DFT results

crystal	space group	case	experimental value	theory	volume per atom [Å³ per atom]
hexagonal Cr2N	-	at a pressure of 4 GPa	Cr2N (P-31m) at ambient pressure: volume 9.97 Å³/atom (diffraction)	GGA-PBEsol	9
Ba4Al6O12Se	I-43m	-	-	GGA-PBEsol	19
GeO2	No. 12	-	GeO2 (P42/mnm): volume 9.26 Å³/atom (diffraction)	optPBE-vdW	22
ordered KTa0.75Nb0.25O3	No. 229	-	-	SevenNet-0 (machine-learned potential)	13